First-principles data

- rock salt SrO [Fm3̄m, cubic], +0.75% uniaxial strain along [001]: PBEsol (remark: without LO-TO splitting) highest zone-center phonon frequency 209 cm⁻¹ [lab value: unstrained SrO (Fm-3m): highest zone-centre phonon = 224.2 cm⁻¹ (TO mode)]
- ordered SbIn₀.₅Ga₀.₅S₃ [R3, rhombohedral]: revTPSS hole mass (harmonic mean over directions) 0.628 m_e
- Hf2Au3Cu [P4mm]: PBEsol density of states within about 0.2 eV of the Fermi level 0.490 states/eV per atom, Drude plasma energy (mean over directions) 2.429 eV, Drude plasma energy (in the basal plane) 2.630 eV, Drude plasma energy (along c) 1.964 eV, resistivity times mean free path, ρλ (mean over directions) 27.36 10⁻¹⁶ Ω m², resistivity times mean free path, ρλ (in the basal plane) 22.65 10⁻¹⁶ Ω m²
- SbF₃ [Ama2, orthorhombic], at 2 GPa: G0W0+BSE binding energy of the lowest direct exciton 1.065 eV, refractive index at 589 nm with excitons 1.822 [lab value: SbF3 (Ama2) at ambient pressure: refractive index = 1.667 (at 589 nm, greatest principal value)]
- HfZrMoAu [P4mm, tetragonal]: optB86b-vdW calculated band gap 0.0 eV
- IrSnTe₄ [C2/m, monoclinic], +4.5% uniaxial strain along [001], other dimensions held: r2SCAN density of states within about 0.2 eV of the Fermi level 0.462 states/eV per atom, energy relative to the unstrained cell 19.84 meV/atom, uniaxial stress, positive in tension 4.713 GPa
- Sn4PbGeSi2 [Cm]: PBEsol (remark: without LO-TO splitting) highest zone-center phonon frequency 360 cm⁻¹
- Zr₆BSi₂ [P6̄2m, hexagonal]: BLYP (remark: doubtful: it includes the strain energy of another functional's geometry) formation energy -0.5 eV per atom
- α-V₂O₅, +3% biaxial strain in the (100) plane: PBEsol static dielectric constant 16 [lab value: unstrained V2O5 (Pmmn): static permittivity = 14]
- MgSO₄ [Cmcm, orthorhombic]: PET-OMAD-S (machine-learned potential) volume 11 Å³ per atom [lab value: volume = 10.96 Å³/atom (4 K, diffraction)]
- FeIr₇ [Fm3̄m, cubic], at 5 GPa: PBEsol (remark: not the ground state) spin polarisation near the Fermi level 25.80 %, largest spin moment on one atom 2.606 μB
- Hg₃STe₂ [Imm2, orthorhombic], on the lattice of Cd3STe2: r2SCAN calculated band gap 0.0 eV
- ordered AlP₀.₄As₀.₆ [Imm2, orthorhombic]: PET-OMat-S+D3(BJ) (machine-learned potential) (remark: without LO-TO splitting) highest zone-center phonon frequency 442 cm⁻¹
- Mo2Ru [Fd-3m]: PBEsol density of states within about 0.4 eV of the Fermi level 0.730 states/eV per atom, highest zone-centre vibration of the computed cell 382.6 cm⁻¹
- NaAgTe [Cmme, orthorhombic]: PBEsol (remark: doubtful; without LO-TO splitting) highest zone-center phonon frequency 207 cm⁻¹
- ZrRhCoAl [F-43m]: HISS (remark: not the ground state) net magnetic moment 0.2 μB per atom
- BaIrCl₆ [R3̄m, rhombohedral]: PBEsol calculated band gap 0.0 eV
- ScPt₂Zn [I4/mmm, tetragonal], -0.75% uniaxial strain along [100]: HSE06 calculated band gap 0.0 eV
- Ag₂GeS₃ [Cc, monoclinic]: PBEsol bulk modulus 62 GPa
- Sc₂Se₃ [Immm, orthorhombic]: PBEsol calculated smallest direct gap 1.163 eV [lab value: Sc2Se3 (Fddd): band gap = 2.13 eV]
- cubic perovskite BaCrO3 [Pm-3m]: PBEsol (remark: not the ground state; without LO-TO splitting) highest zone-center phonon frequency 454 cm⁻¹
- In2TiF6 [C2/m]: r2SCAN (remark: doubtful: it includes the strain energy of another functional's geometry) formation energy -2.9 eV per atom
- LaPtNiAl [R3m, rhombohedral]: r2SCAN formation energy -0.9 eV per atom
- ordered Al₂As₀.₅Sb₀.₅Bi [P2/m, monoclinic], at 2 GPa: PBEsol lattice constant a 6.737 Å, lattice constant b 3.858 Å, lattice constant c 7.218 Å, density 6.715 g/cm³, mean distance to the nearest neighbour 2.731 Å, shortest distance from Al to its first shell of neighbours 2.638 Å